Simulation summary

PET-MAD-S 1.6 (machine-learned potential) predicts that gamma′-TaCo₃ (biaxially strained by +1.5% in the (001) plane) has a volume of 11.9 Å³/atom. As measured, unstrained TaCo3 (Pm-3m) has a volume of 12.36 Å³/atom (diffraction).
r2SCAN+D3(BJ)-ATM gives Zn4SiGeO8 [F-43m] a static dielectric constant of 11.6.
r2SCAN meta-GGA predicts that Mo4 Nb1 Ti1 [F4̄3m, no. 216] has a volume of 16.9 Å³/atom.
B1WC predicts that ScYN2 [P4/nmm] has a calculated smallest direct gap of 1.037 eV.
PET-OMat-S (machine-learned potential) predicts that Al1 Co3 Y2 [R3̄m, no. 166] has a volume of 16.0 Å³/atom.
mBEEF predicts that Si1 Ta1 [I4₁/amd, no. 141] (at the lattice parameters of TaAl) has a density of states within about 0.2 eV of the Fermi level of 0.694 states/eV per atom and a mean Fermi velocity of 4.620 10⁵ m/s.
PBEsol+DMFT predicts that Ag2 Au1 Ti1 [Fmmm, no. 69] has a largest lasting moment of a d shell in the paramagnet of 0.934 μB, a largest instantaneous moment of a d shell of 1.835 μB and a mass enhancement of the quasiparticles of 1.846.
DFT-LDA gives Hf3 Pd2 Ti1 [P4mm, no. 99] a volume of 17.5 Å³/atom.
HSE06 hybrid DFT gives Ag1 Cs1 Mg1 Se2 [Cmme, no. 67] a formation energy of -1.10 eV/atom.
MACE-MPA-0 (machine-learned potential) gives As1 Hf1 Nb1 P1 [P6̄m2, no. 187] a volume of 17.9 Å³/atom.
HSE06 hybrid DFT gives AgAlSnS4 [I-4] a calculated band gap of 2.77 eV.
DFT (PBEsol) gives Li2GeMoN4 [I-4] a volume of 11.8 Å³/atom.
DFT (PBEsol) gives Co1 Li7 [I4/mmm, no. 139] a lowest optical phonon at the zone centre (negative if imaginary) of 134.6 cm⁻¹.
PET-OMAD-S (machine-learned potential) predicts that WNb3C4 [P-6m2] has a formation energy of -0.27 eV/atom.
HSE06 hybrid DFT gives Cr1 Pb2 [P6₂22, no. 180] (remark: not the ground state) a formation energy of 0.21 eV/atom.
HSE06 hybrid DFT gives Pb2CdS3 [Cmcm] a calculated band gap of 1.10 eV.